DFT results

When AlGaIn2Se6 [R3] is calculated with MACE-MPA-0 (machine-learned potential), the atomic volume is 24.2 Å^3/atom. In experiments on Fe (Im-3m), the volume is 11.78 Å³/atom (298 K, diffraction). When Fe [Im-3m] is calculated with PET-OMat-S (machine-learned potential), the atomic volume is 11.4 Å^3/atom. In the lab, SnO2 (P42/mnm) shows a volume of 11.92 Å³/atom (diffraction). We ran MS2 on fluorite-type SnO2 [Fm-3m] and found that its atomic volume is 10.8 Å^3/atom. We ran DFT-PBEsol on Cd4S2SeTe [Pm] (P = 0.5 GPa) and found that its atomic volume is 27.6 Å^3/atom. We ran GFN1-xTB (tight binding) on Ga8GeO16Sn [P-1] (-1% equibiaxial strain in (010)) and found that its atomic volume is 11.4 Å^3/atom. We ran rev-vdW-DF2 on PbSnO2 [Pma2] (+2% biaxial strain in the (001) plane) and found that its atomic volume is 19.4 Å^3/atom. When Al2NiRu [P4/mmm] (-1.5% equibiaxial strain in (001)) is calculated with DFT-PBEsol, the atomic volume is 12.3 Å^3/atom. Experimentally, unstrained Si (Fd-3m) has a volume of 20.02 Å³/atom (diffraction). When open-framework Si (Si24) (-2.25% equibiaxial strain in (001)) is calculated with DFT (LDA), the atomic volume is 20.4 Å^3/atom. When FeNbO6Sr2 [P4/mmm] is calculated with DFT-PBE, the atomic volume is 12.8 Å^3/atom. We ran DFT (LDA) on PbTe2Zn [I4/mcm] and found that its atomic volume is 26.5 Å^3/atom. When Co5NiPd [Cm] (-1% equibiaxial strain in (001)) is calculated with EAM (force field), the atomic volume is 11.7 Å^3/atom. When Ba2O9SrTi3 [Pm] (+0.8% equibiaxial strain in (001)) is calculated with DFT-PBE, the atomic volume is 13.2 Å^3/atom. We ran DFT-PBEsol on AsCd3Sb [Cmme] (P = 3 GPa) and found that its atomic volume is 25.2 Å^3/atom. When Hf3N7WZr3 [I4mm] is calculated with PET-OMAD-S (machine-learned potential), the atomic volume is 11.3 Å^3/atom. When AlGaP2 [P-4m2] is calculated with DFT-PBEsol, the atomic volume is 20.6 Å^3/atom. In experiments on CV (Fm-3m) at ambient pressure, the volume is 9.14 Å³/atom (diffraction). We ran GFN1-xTB (tight binding) on rock-salt CV (P = 20 GPa) and found that its atomic volume is 8.1 Å^3/atom. When HfO6TiV [P3m1] is calculated with DFT (LDA), the atomic volume is 9.2 Å^3/atom. We ran r2SCAN+SOC on AgIn [C2/m] (-1.5% biaxial strain in the (001) plane) and found that its atomic volume is 20.7 Å^3/atom. When Ge3Si3Ta10 [Fmm2] (under uniaxial strain of +2% in the [001] direction) is calculated with PET-OMat-S (machine-learned potential), the atomic volume is 16.6 Å^3/atom. When Cl3I3Rb2Sn2 [Pmmm] (P = 2 GPa) is calculated with PET-OMat-S (machine-learned potential), the atomic volume is 38.6 Å^3/atom. We ran SevenNet-l3i5 (machine-learned potential) on CoPtW2 [Pmm2] and found that its atomic volume is 14.6 Å^3/atom. In experiments on MgRh (Pm-3m), the volume is 14.88 Å³/atom (diffraction). We ran DFT-PBE on CsCl-type MgRh [Pm-3m] and found that its atomic volume is 15.2 Å^3/atom. When MgO2Zn [P3m1] (under uniaxial strain of +1.5% in the [11-20] direction) is calculated with MACE-MPA-0 (machine-learned potential), the atomic volume is 12.3 Å^3/atom. We ran PET-OMAD-S (machine-learned potential) on GePb [F-43m] (under uniaxial strain of -1.6% in the [111] direction) and found that its atomic volume is 31.4 Å^3/atom. We ran DFT-r2SCAN on As2GaIn2Sb [P3m1] and found that its atomic volume is 28.7 Å^3/atom. When MoP (P-6m2) is measured, the volume is 14.35 Å³/atom (diffraction). When MoP [P-6m2] is calculated with DFT (LDA), the atomic volume is 14.0 Å^3/atom. We ran DFT (LDA) on Ga4S3Te3 [Immm] (P = 4 GPa) and found that its atomic volume is 20.0 Å^3/atom. When MoN6W5 [P-6m2] (P = 10 GPa) is calculated with DFT-PBE, the atomic volume is 10.1 Å^3/atom. We ran vdW-DF2 on Mg3O8Zn5 [Amm2] and found that its atomic volume is 13.5 Å^3/atom. We ran DFT-PBEsol on MgCd4O5 [Cm] and found that its atomic volume is 15.2 Å^3/atom. When Al10CuPt4 [I4/mmm] (under uniaxial strain of +1.2% in the [110] direction) is calculated with EAM (force field), the atomic volume is 17.0 Å^3/atom. When Ba2Ru2N3F3 [Fmm2] is calculated with DFT-PBE, the atomic volume is 19.6 Å^3/atom.